First-principles data

TiSnSe4 (P3m1, no. 156), Se_{Ti}^{0} defect, pure-element reservoirs, 24-atom supercell | LDA (remark: doubtful: it includes the strain energy of another functional's geometry) | defect formation energy: 3.57 eV
Ti3Co (Pm-3m) | r²SCAN (remark: doubtful: it includes the strain energy of another functional's geometry) | mixing enthalpy (reference states: Ti and Co, both in space group Fm-3m): 5.601 meV per atom
Mo2S3Se (Pm) | PBE+D3(BJ) | avg. interlayer spacing: 6.119 Å
rock-salt ScN | r2SCAN+D3(BJ) | V/N: 11.2 Å³ per atom; vs measured: volume 11.39 Å³/atom (diffraction)
Co4Pd3 (C2/m, no. 12), Cu_{Pd} defect (site 2 of 2), Cu doping level: 16.7% | rVV10 | net μ_spin per cell: 15.12 μ_B | highest spin magnetic moment among all atomic sites: 1.763 μ_B
C49 HfSi2 (Cmcm), (001) surface, 9.1 Å film | GGA-PBE | work function Φ: 4.33 eV; vs measured: HfSi2 (Cmcm): work function 4.51 eV (298 K)
Li2GaAlO4 (C2/m, no. 12), (010) surface, thickness t = 4.3 Å | GGA-PBEsol | average nearest-neighbor distance: 1.865 Å | extent of the slab's atomic coordinates along the surface normal: 2.921 Å | shortest interatomic distance: 1.743 Å
Zn2CdO3 (Cmc2_1, no. 36), (100) surface, thickness t = 15.4 Å | GGA-PBE | theoretical min. direct gap: 0.724 eV
MgLa2TiO6 (R-3, no. 148), (11-20) surface, thickness t = 5.6 Å | GGA-PBE | E_vac − E_VBM: 5.76 eV
Fe2CuNi (P4/mmm, no. 123), (110) surface, thickness t = 3.6 Å | LDA (remark: doubtful: it includes the strain energy of another functional's geometry) | surface formation energy: 2.56 J m-2
HfNbC2 (R-3m, no. 166), Zr_{Nb} defect, 1/7 substitution | r²SCAN | lattice constant a: 3.227 Å | c-axis lattice parameter: 15.85 Å | average distance from the dopant site to its 6 nearest neighbors: 2.303 Å | per-atom volume change ΔV/V0: 1.096 %
Mg7ZnS8 (Cmmm, no. 65), V_{Mg}^{0} defect (site 2 of 4), cell size N_atoms = 32 | r²SCAN (remark: doubtful: the moment doesn't fit the electron count, so bands are partly filled on this k-mesh) | net μ_spin per cell: 1.584 μ_B | highest spin magnetic moment among all atomic sites: 0.147 μ_B
Ba2ZrSnO6 (P4/mmm, no. 123) | HSE | theoretical widest gap in the density of states around EF: 4.933 eV | theoretical gap between the highest occupied and lowest unoccupied levels: 4.933 eV; vs measured: BaZr0.5Sn0.5O3 (alloy, Pm-3m): band gap 4.2 eV (UV-vis diffuse reflectance at room temperature)
Ca2F3Cl (R3m) | GGA-PBEsol | average ε∞: 2.538
gamma′-Cu3Al, (001) surface, thickness t = 13.7 Å | GGA-PBE | theoretical band-gap energy: 0.00 eV
NbW2Mo2C5 (P3m1, no. 156), V_{C}^{0} defect (next to 6 Mo), cell size N_atoms = 40 | GGA-PBEsol | density of states within about 0.4 eV of the Fermi energy: 0.332 states/eV per atom
quartz-type GeO2, (0001) surface, thickness t = 9.5 Å | MACE-MPA-0+D3(BJ) (machine-learned potential) | surface formation energy: 0.82 J m-2
In2TeSe (R3m) | PET-OMAD-S+D3(BJ) (machine-learned potential) | Voigt–Reuss–Hill shear modulus: 15.04 GPa | modulus of elasticity (Hill average): 38.71 GPa | elastic stiffness constant C11: 59.80 GPa | elastic stiffness constant C12: 23.05 GPa | elastic stiffness constant C13: 15.50 GPa | elastic stiffness constant C33: 47.54 GPa
TiCrSb2 (P-3m1), (10-10) surface, 3.5 Å film | GGA-PBEsol (remark: doubtful) | surface formation energy: 1.24 J m-2
Hg2SSe (P3m1), (11-20) surface, 6.4 Å film | GGA-PBEsol | E_vac − E_VBM: 5.66 eV
Fe2PtPd (Pmmm, no. 47) | GGA-PBE | V/N: 13.9 Å³ per atom
Al5BP6 (Cm, no. 8), Al_{i}^{0} defect, cell size N_atoms = 36 | SCAN | net μ_spin per cell: 1 μ_B | highest spin magnetic moment among all atomic sites: 0.069 μ_B
Pd3Zn (P6_3/mmc, no. 194), (0001) surface, thickness t = 6.8 Å | GGA-PBEsol | density of states within about 0.2 eV of the Fermi energy: 1.171 states/eV per atom
WMo3Se8 (P-6m2, no. 187), V_{Se}^{0} defect (site 3 of 4), cell size N_atoms = 36 | HSE06@PBE | theoretical widest gap in the density of states around EF: 0.804 eV | theoretical gap between the highest occupied and lowest unoccupied levels: 0.804 eV